{"compound": "L12 TaRh3", "space_group": "Pm-3m", "method": "r2SCAN meta-GGA", "V/N [Å³/atom]": 14.4, "lab value": "volume 14.38 Å³/atom (diffraction)"}
{"compound": "PtCu4", "space_group": "I4/m", "method": "r2SCAN meta-GGA", "V/N [Å³/atom]": 12.3}
{"compound": "Fe3Pd2", "space_group": "P4/mmm", "method": "r2SCAN meta-GGA", "V/N [Å³/atom]": 13.4}
{"compound": "Sc6MoBi2", "space_group": "P-62m", "method": "r2SCAN meta-GGA", "V/N [Å³/atom]": 23.7}
{"compound": "HfCu2Zn4", "space_group": "I4/mmm", "method": "r2SCAN meta-GGA", "V/N [Å³/atom]": 14.1}
{"compound": "ScHfGa3", "space_group": "Cmcm", "method": "r2SCAN meta-GGA", "V/N [Å³/atom]": 17.8}
{"compound": "La3RhAuO", "space_group": "P21/m", "method": "r2SCAN meta-GGA", "V/N [Å³/atom]": 27.0}
{"compound": "TaNb6Pd", "space_group": "I4/mmm", "method": "r2SCAN meta-GGA", "V/N [Å³/atom]": 17.6}
{"compound": "C16H14N2O6S2", "space_group": "P21/c", "method": "r²SCAN+rVV10", "V/N [Å³/atom]": 10.0}
{"compound": "Ba3Rh3Sn", "space_group": "Cmcm", "method": "r2SCAN meta-GGA", "V/N [Å³/atom]": 27.5}
{"compound": "Ti6GaSi", "space_group": "P-6m2", "method": "r2SCAN meta-GGA", "V/N [Å³/atom]": 15.8}
{"compound": "Na2Pb3USe6", "space_group": "C2/m", "method": "r²SCAN+rVV10", "V/N [Å³/atom]": 27.5}
{"compound": "VSb3(PO4)4", "space_group": "Pm", "method": "r²SCAN+U", "V/N [Å³/atom]": 13.4}
{"compound": "Ti5Nb5Sb6", "space_group": "Amm2", "method": "r2SCAN meta-GGA", "V/N [Å³/atom]": 19.1}
{"compound": "Y2V4Fe3C3", "space_group": "C2/c", "method": "r2SCAN meta-GGA", "V/N [Å³/atom]": 13.2}
{"compound": "C12H24Ba2Cl2N4NiO18", "space_group": "P-1", "method": "r²SCAN+U+rVV10", "V/N [Å³/atom]": 10.5}
{"compound": "CaZnBr4", "space_group": "Cmcm", "method": "r²SCAN+rVV10", "V/N [Å³/atom]": 30.4}
{"compound": "LaErS3", "space_group": "Pnma", "method": "r2SCAN meta-GGA", "V/N [Å³/atom]": 23.6, "lab value": "volume 23.38 Å³/atom (193 K, diffraction)"}
{"compound": "K2AgPS4", "space_group": "P-1", "method": "r²SCAN+rVV10", "V/N [Å³/atom]": 24.9}
{"compound": "LaMg3Ga2", "space_group": "Immm", "method": "r2SCAN meta-GGA", "V/N [Å³/atom]": 23.2}
{"compound": "Pd7Pt2In3", "space_group": "Fmmm", "method": "r2SCAN meta-GGA", "V/N [Å³/atom]": 16.1}
{"compound": "YCu11Ga", "space_group": "C2/m", "method": "r2SCAN meta-GGA", "V/N [Å³/atom]": 13.1}
{"compound": "MgPuS2", "space_group": "P-3m1", "method": "r2SCAN meta-GGA", "V/N [Å³/atom]": 20.0}
{"compound": "La3BeScS7", "space_group": "P63", "method": "r2SCAN meta-GGA", "V/N [Å³/atom]": 23.1}
{"compound": "AgCd2ZnF8", "space_group": "P-1", "method": "r2SCAN meta-GGA", "V/N [Å³/atom]": 14.1}
{"compound": "Mg4In3", "space_group": "P63/m", "method": "r2SCAN meta-GGA", "V/N [Å³/atom]": 23.0}
{"compound": "PbErCuS3", "space_group": "Cmcm", "method": "r2SCAN meta-GGA", "V/N [Å³/atom]": 21.3}
{"compound": "V6PdGa", "space_group": "Pm-3", "method": "r2SCAN meta-GGA", "V/N [Å³/atom]": 13.8}
{"compound": "PmTiSbO6", "space_group": "P-31c", "method": "r2SCAN meta-GGA", "V/N [Å³/atom]": 13.1}
{"compound": "La2ScCu", "space_group": "P4mm", "method": "r2SCAN meta-GGA", "V/N [Å³/atom]": 27.0}
{"compound": "NaCu2F8", "space_group": "C2/m", "method": "r2SCAN meta-GGA", "V/N [Å³/atom]": 12.9}
{"compound": "Rb2K3US6", "space_group": "C2/m", "method": "r²SCAN+rVV10", "V/N [Å³/atom]": 30.3}